PET-OMat-S (machine-learned potential) run on orthorhombic ordered TaAs0.5P0.5 [Pmm2], superlattice with a 4 + 4 repeat finished: V/N = 16.8 Å3/atom
PET-OMat-S (machine-learned potential) run on ZrNiCuAl [P-3m1] finished: heat of formation = -0.51 eV atom⁻¹
MACE-MPA-0 (machine-learned potential) run on trigonal Mn6O [P-31m] finished: incompressibility = 67 GPa
PBEsol run on rhombohedral Sc4CdMgO2 [R-3m], superlattice with a 1 + 1 repeat finished: incompressibility = 90 GPa
PBEsol+SOC run on KGdS2 [R-3m] finished: net magnetization = 1.74 μB per atom
SevenNet-l3i5 (machine-learned potential) run on zircon-type yttrium chromate(V) finished: V/N = 13.7 Å3/atom [experiment: volume 13.17 Å³/atom (diffraction)]
revTPSS run on monoclinic CdTeSe2 [C2/m] (remark: doubtful: it includes the strain energy of another functional's geometry) finished: heat of formation = -0.22 eV atom⁻¹
MACE-MPA-0 (machine-learned potential) run on orthorhombic WVO4 [Pmn21], superlattice with a 2 + 2 repeat (remark: doubtful: it relaxed to a cell whose proportions differ from the given one's by over 8%) finished: V/N = 12.6 Å3/atom
r2SCAN run on isoferroplatinum (Pt3Fe) (remark: not the ground state) finished: heat of formation = -0.29 eV atom⁻¹ [experiment: formation enthalpy -82.78 kJ/mol (high-temperature direct synthesis calorimetry)]
rMS-RPBEl run on Ti2CdAu [Pmm2], 3 + 3 superlattice finished: calculated bandgap energy = 0.00 eV
r2SCAN run on monoclinic SnNiBa [C2/m] finished: unit-cell edge length b = 4.430 angstrom, mass per unit volume = 6.240 g/cm^3, nearest-neighbor distance averaged over all atoms = 2.681 angstrom, angle β between the conventional lattice vectors a and c = 99.37 degrees
OFR2 run on Ti2CuAl3 [P-6m2] finished: heat of formation = -0.36 eV atom⁻¹
PBEsol+D3(BJ) run on monoclinic Hg2CuBSe2S2 [C2], superlattice with a 1 + 1 repeat (remark: doubtful: the gap is so narrow that the bands may be crossed or inverted) finished: calculated bandgap energy = 0.11 eV
OFR2 run on orthorhombic PtCoRuTa [Pmmm] finished: density of states N(E) averaged over approximately EF ± 0.4 eV = 0.735 states/eV per atom
PBEsol+D3(BJ) run on orthorhombic LaAuSbBi [Pmm2] finished: density of states N(E) averaged over approximately EF ± 0.4 eV = 0.356 states/eV per atom
PBEsol+SOC run on Mn2Ga2Se5, sheet, two layers, parallel, Se over Ga finished: density of states N(E) averaged over approximately EF ± 0.2 eV = 0.238 states/eV per atom, highest spin magnetic moment among all atomic sites = 4.184 μ_B, largest absolute orbital contribution to an atom's magnetic moment = 0.018 μ_B
r2SCAN run on monoclinic Nb2InScO8 [P21], superlattice with a 2 + 2 repeat finished: V/N = 11.9 Å3/atom
PBEsol+DMFT run on MoN2 [P-6m2] finished: maximum long-time d-shell magnetic moment in the paramagnetic phase = 0.024 μ_B, largest instantaneous d-electron local moment = 1.658 μ_B
HSEsol run on ZrSeHI, free-standing 2D crystal, bilayer, 0° twist, Se atop Zr finished: calculated bandgap energy = 0.92 eV
r2SCAN run on HfNbSi [Ima2] finished: density of states N(E) averaged over approximately EF ± 0.4 eV = 0.525 states/eV per atom
PET-MAD-S 1.6 (machine-learned potential) run on VMoGe4 [Cmmm], 1 + 1 superlattice finished: V/N = 14.7 Å3/atom
PET-OMat-S (machine-learned potential) run on rhombohedral VSiO2 [R-3m] (remark: doubtful: it relaxed to a cell whose proportions differ from the given one's by over 8%) finished: elastic tensor component C11 = 109.3 GPa, elastic tensor component C12 = 100.6 GPa, elastic tensor component C13 = 126.0 GPa, elastic tensor component C33 = 414.6 GPa, elastic tensor component C44 = 113.7 GPa, maximum zone-centre phonon frequency ω_max of the modelled cell = 543.8 cm^-1
PET-OMat-S (machine-learned potential) run on orthorhombic Ta2NaLiSe6 [Amm2] (remark: doubtful: it relaxed to a cell whose proportions differ from the given one's by over 8%) finished: V/N = 37.7 Å3/atom
PBEsol run on rhombohedral AuPtBa2 [R3m] finished: density of states N(E) averaged over approximately EF ± 0.4 eV = 0.708 states/eV per atom